## Th2PdSi3 (thorium palladium silicide) [Fmmm]
r2SCAN+rVV10 results
incompressibility: 132 GPa

## intermetallic BaPt3Cu2 [P6/mmm]
r2SCAN results
incompressibility: 140 GPa

## Al5Sb3Te3 [Pmm2]
r2SCAN+rVV10 results
incompressibility: 41 GPa

## Ba2Ag4Cd5 [Fmmm]
r2SCAN results
incompressibility: 47 GPa

## HfZrGe4 [Amm2]
PBEsol results
incompressibility: 122 GPa

## Ca7NiSc16Se32 (calcium nickel scandium selenide) [C2/m]
r2SCAN results
incompressibility: 51 GPa

## GdLu3O6 (gadolinium lutetium oxide) [Ibca]
r2SCAN results
incompressibility: 157 GPa

## TiW7 [P4/mmm]
r2SCAN results
incompressibility: 291 GPa

## intermetallic Ca2CuAl [Fm-3m]
r2SCAN+rVV10 results
incompressibility: 42 GPa

## Li3RhH4 (lithium rhodium hydride) [Cmcm]
r2SCAN results
incompressibility: 42 GPa

## Ba2Zr3S8 [C2/m]
r2SCAN results
incompressibility: 52 GPa

## Hf5CoSb2 (hafnium cobalt antimonide) [I4/mcm]
r2SCAN results
incompressibility: 121 GPa

## Zr6As2O [C2/m]
PBEsol results
incompressibility: 146 GPa

## pyrite platinum dinitride
r2SCAN+rVV10 results
incompressibility: 332 GPa
lab value: bulk modulus 354 GPa (X-ray equation of state)

## intermetallic Sc4Ag3In [R-3m]
r2SCAN results
incompressibility: 85 GPa

## Sc5Au2Sb (scandium gold antimonide) [I4/mcm]
r2SCAN results
incompressibility: 81 GPa

## intermetallic Sc6Rh7Al16 [Fm-3m]
r2SCAN results
incompressibility: 139 GPa

## LaHgGa [P63mc]
r2SCAN results
incompressibility: 67 GPa

## Cs2LiAsO4 [Cmc21]
r2SCAN results
incompressibility: 34 GPa

## intermetallic La2Ni2Ir [Immm]
r2SCAN+rVV10 results
incompressibility: 105 GPa

## BiInSeS2 [P21/m]
r2SCAN results
incompressibility: 30 GPa

## TmNi3Zn9 [C2/m]
r2SCAN results
incompressibility: 119 GPa

## Bi3Sb [R-3m]
r2SCAN+rVV10 results
incompressibility: 35 GPa

## intermetallic NdCu6In6 [Immm]
r2SCAN results
incompressibility: 96 GPa